Computed values

PBEsol run on geikielite (MgTiO3) finished: average volume per atom = 10.2 A^3/atom; vs measured: volume 10.26 Å³/atom (diffraction)